Simulation summary

mBEEF run on Li-Pt-Al compound Li2PtAl [F-43m], neutral Li_Al, 64-atom supercell, referenced to the pure elements (remark: doubtful: it includes the strain energy of another functional's geometry) finished: formation enthalpy = 1.12 eV
optB88-vdW run on Ta3MoSi2 (tantalum molybdenum silicide) [Fmm2], neutral H_i, calculated in a cell of 36 atoms finished: D(E) averaged from about 0.4 eV below to about 0.4 eV above EF = 0.676 states/eV per atom
r²SCAN run on ordered Rb1.5K0.5CuP [Pm], Sr_K, 1 of 6 replaced finished: cell parameter a = 6.068 Å, unit-cell parameter b = 5.851 Å, length of lattice vector c = 6.675 Å, mean distance between the dopant and its 15 nearest neighbours = 3.685 Å, relative change in mean atomic volume = -0.926 %
r²SCAN run on W-Ir compound WIr7 [Fm-3m], neutral v_Ir (next to 10 Ir and 2 W), calculated in a cell of 32 atoms finished: average displacement of first-nearest-neighbor atoms away from the defect site = -0.028 Å, maximum displacement of a host atom from its unrelaxed position = 0.079 Å
r²SCAN run on Sr-Ga compound Sr2Ga3 [Fdd2], Ge_Ga (10-fold site), 1 of 18 replaced finished: cell parameter a = 10.51 Å, unit-cell parameter b = 15.74 Å, length of lattice vector c = 6.321 Å, mean distance between the dopant and its 10 nearest neighbours = 3.136 Å, relative change in mean atomic volume = -0.227 %
AM05 run on Ag-Cu-In compound Ag4CuIn [P3m1], (11-20) face, 8.8 Å thick film finished: work function φ = 3.87 eV
HSE run on Ca2Ir3PtSi4 [C222], Fe substituting for Ir (4-fold site), 1 in 9 finished: substitution energy E_sub = 2.50 eV
DD-PBE0 run on KHClI [Pm] finished: calculated width of the largest electronic gap close to EF = 6.821 eV, calculated gap between the highest occupied and lowest unoccupied levels = 6.821 eV
SevenNet-l3i5 (machine-learned potential) run on Zr-Al-Sn compound Zr10AlSn5 [Amm2], widely separated impurity pair finished: pairwise interaction energy ΔE_int (positive = repulsive) = 0.065 eV
r2SCAN+D3(BJ)-ATM run on Sc2TaNbO8 [C2], neutral Sc vacancy (site 1 of 2), 24-atom cell finished: total magnetic moment per cell = 3 Bohr magnetons, largest atomic spin magnetic moment = 0.639 Bohr magnetons
GGA-PBEsol run on Co-Ni-Ga compound CoNi2Ga3 [P4/mmm], (1 0 1) face, 10.7 Å thick film finished: work function φ = 4.38 eV
GGA-PBEsol run on Pt-Pd-Ni compound Pt3PdNi4 [P4mm], Cu_Ni (site 2 of 4), 25% Cu substitution finished: D(E) averaged from about 0.4 eV below to about 0.4 eV above EF = 1.298 states/eV per atom, spin polarisation near the Fermi level = -38.76 %, total magnetic moment per cell = 3.385 Bohr magnetons, largest atomic spin magnetic moment = 0.826 Bohr magnetons
GGA-PBEsol run on P4N6O [Pnnm], Se_N (3-fold site), 1 of 24 replaced finished: total magnetic moment per cell = 1 Bohr magnetons, largest atomic spin magnetic moment = 0.180 Bohr magnetons
r2SCAN+SOC run on Y5InSe4 (yttrium indium selenide) [I4/m], neutral v_Y (next to 1 In and 5 Se), 30-atom supercell, referenced to the pure elements (remark: doubtful: it includes the strain energy of another functional's geometry) finished: formation enthalpy = 1.83 eV
r²SCAN run on Ru-Al compound RuAl2 [I4/mmm], As_Ru, 1 of 9 replaced finished: cell parameter a = 3.134 Å, length of lattice vector c = 8.606 Å, mean distance between the dopant and its 14 nearest neighbours = 2.902 Å, relative change in mean atomic volume = 2.687 %
r²SCAN run on In6N2P3As [Cm], Si substituting for As, 1 in 4 (remark: doubtful) finished: total magnetic moment per cell = 0.250 Bohr magnetons, largest atomic spin magnetic moment = 0.055 Bohr magnetons
GGA-PBEsol run on YGaGe (yttrium gallium germanide) [P3m1] finished: formation energy = -0.71 eV/atom
WC run on Y-Rh-Au compound Y2Rh2Au [P4/mbm] finished: D(E) averaged from about 0.2 eV below to about 0.2 eV above EF = 0.584 states/eV per atom
HSE03 run on NbV2Ga2 [C2/m], (001) surface, 14.5 Å film finished: calculated energy gap = 0.00 eV
PBEsol+D3 run on GaBiO4 (gallium bismuth oxide) [Cmmm], (0 1 0) face, 10.1 Å thick film finished: conduction band minimum below the vacuum level = 7.49 eV
r²SCAN run on Au-Cu-In-Sn compound Au3Cu4InSn8 [P3m1], neutral v_Cu (site 2 of 4), calculated in a cell of 48 atoms finished: D(E) averaged from about 0.4 eV below to about 0.4 eV above EF = 0.401 states/eV per atom
HSE run on Ta-Ru-Co compound TaRuCo [P63/mmc], (10-10) face, 3.6 Å thick film finished: work function φ = 4.17 eV
LDA run on MnTe2 (manganese telluride) [P-3m1], Ga_Mn, 1 of 9 replaced finished: D(E) averaged from about 0.4 eV below to about 0.4 eV above EF = 0.623 states/eV per atom, spin polarisation near the Fermi level = 1.37 %, total magnetic moment per cell = 23.46 Bohr magnetons, largest atomic spin magnetic moment = 3.332 Bohr magnetons
HSEsol run on Ta4Ru3Al [P4/mmm], (110) surface, 10.6 Å film finished: calculated energy gap = 0.00 eV
GGA-PBEsol run on B5N4P [I-4] finished: single-crystal elastic constant C13 = 152.9 GPa, single-crystal elastic constant C33 = 623.6 GPa, single-crystal elastic constant C44 = 339.5 GPa, Poisson's ratio νH in the Hill approximation = 0.140, HV (empirical estimate) = 44.11 GPa, isotropic aggregate VP = 14.37 km/s
GFN1-xTB (tight binding) run on Ti8CO4 [P-4m2], neutral Ti vacancy (next to 3 O), 26-atom cell finished: D(E) averaged from about 0.4 eV below to about 0.4 eV above EF = 2.237 states/eV per atom
HSE run on FrNbF6 [R-3], (11-20) surface, 12.2 Å film finished: VBM depth below vacuum = 11.03 eV
HSEsol run on Ag-Al compound Ag5Al [P-62m], (10-10) face, 4.3 Å thick film finished: calculated energy gap = 0.00 eV
r²SCAN run on Mg2TiO4 (magnesium titanium oxide) [Pbam], neutral v_Ti, 28-atom supercell, referenced to the pure elements finished: formation enthalpy = 15.79 eV
r²SCAN run on ordered In0.5Ga0.5N [Amm2], neutral v_N (site 3 of 5), calculated in a cell of 32 atoms finished: average displacement of first-nearest-neighbor atoms away from the defect site = -0.109 Å, maximum displacement of a host atom from its unrelaxed position = 0.138 Å
HISS+SOC run on PtAl4Ge (platinum aluminum germanide) [P4/mmm], (1 0 1) face, 6.9 Å thick film finished: D(E) averaged from about 0.2 eV below to about 0.2 eV above EF = 0.135 states/eV per atom
r²SCAN run on RbCdGeAs2 [P-1] finished: cell parameter a = 8.390 Å, unit-cell parameter b = 8.546 Å, length of lattice vector c = 8.799 Å; vs expt.: a = 8.269, b = 8.452, c = 8.735 Å (single crystal, 173 K, single-crystal X-ray diffraction, on the paper's own axes)